First-principles data

Calculations on WRu<sub>3</sub>Al<sub>2</sub> (P4/mmm) (+2% (100) biaxial strain) with optB88-vdW yield a mean atomic volume of 14.3 Å³ per atom.
Calculations on ZrNb<sub>2</sub>Mn (Immm) with HSE06 hybrid DFT yield a mean atomic volume of 17.1 Å³ per atom.
With optB86b-vdW, we obtain for PtPd<sub>6</sub>Cu (Fm-3m) a mean atomic volume of 14.6 Å³ per atom.
With PET-OMAD-S (machine-learned potential), we obtain for InAlS<sub>2</sub> (C2/m) a mean atomic volume of 24.7 Å³ per atom.
Calculations on Ga<sub>2</sub>AlAsSb<sub>2</sub> (I-4m2) (-1% [110] uniaxial strain) with r2SCAN meta-GGA yield a mean atomic volume of 21.8 Å³ per atom.
Calculations on YPdRhGe<sub>2</sub> (I-4m2) with MS-B86bl yield a mean atomic volume of 17.7 Å³ per atom.
With DFT (PBEsol), we obtain for bismuth-I a mean atomic volume of 34.4 Å³ per atom. Measurements on it find a volume of 35.38 Å³/atom (diffraction).
Calculations on MgSnTe<sub>2</sub> (R-3m) (external pressure of 2 GPa) with DFT-LDA yield a mean atomic volume of 27.3 Å³ per atom.
With r2SCAN meta-GGA, we obtain for CuInSiS<sub>4</sub> (I-4) a mean atomic volume of 21.8 Å³ per atom.
Calculations on ScCd<sub>3</sub>AlO<sub>6</sub> (R3m) with MACE-MPA-0 (machine-learned potential) yield a mean atomic volume of 13.8 Å³ per atom.
With rVV10, we obtain for MoSbBi (I4/mmm) (external pressure of 4 GPa) a mean atomic volume of 24.7 Å³ per atom.
With DFT-LDA, we obtain for TiS<sub>2</sub> (titanium disulfide) (P6<sub>3</sub>mc) (+0.8% (0001) biaxial strain) a mean atomic volume of 18.0 Å³ per atom. In the lab, unstrained TiS2 (C2/m) shows a volume of 39.12 Å³/atom (diffraction).
With HSE06 hybrid DFT, we obtain for Ba<sub>3</sub>SrHf<sub>2</sub>S<sub>8</sub> (C2) a mean atomic volume of 30.5 Å³ per atom.
Calculations on B3 beryllium selenide (-2.4% (111) biaxial strain) with AM05 yield a mean atomic volume of 16.3 Å³ per atom.
Calculations on Fe<sub>2</sub>Pt<sub>2</sub>Al (C2/m) with DFT (PBEsol) yield a mean atomic volume of 13.4 Å³ per atom.
With rSCAN, we obtain for YNbAl<sub>4</sub> (F-43m) a mean atomic volume of 17.8 Å³ per atom.
Calculations on CdScAsS (R3m) with r2SCAN meta-GGA yield a mean atomic volume of 26.9 Å³ per atom.
Calculations on NbFeNiSi2 (I-4m2) with r2SCAN meta-GGA yield a mean atomic volume of 12.7 Å³ per atom.
With SCAN+rVV10, we obtain for HgSiF6 (R-3) a mean atomic volume of 12.0 Å³ per atom.
Calculations on SrSnN<sub>2</sub> (I-42d) with HSE06 hybrid DFT yield a mean atomic volume of 17.0 Å³ per atom.
With r2SCAN+rVV10, we obtain for Sn<sub>2</sub>TiS<sub>3</sub>Se<sub>3</sub> (P3m1) (external pressure of 2 GPa) a mean atomic volume of 22.2 Å³ per atom.
Calculations on BiSe2 (Ibam) with DFT-LDA yield a mean atomic volume of 27.2 Å³ per atom.
With PET-MAD-S 1.6 (machine-learned potential), we obtain for LaSF (lanthanum fluorosulfide) (R-3m) a mean atomic volume of 23.4 Å³ per atom. Experiment gives LaSF (P4/nmm) a volume of 18.96 Å³/atom (diffraction).
With DFT (PBEsol), we obtain for Ba<sub>2</sub>MgAu (P4/mmm) a mean atomic volume of 34.4 Å³ per atom.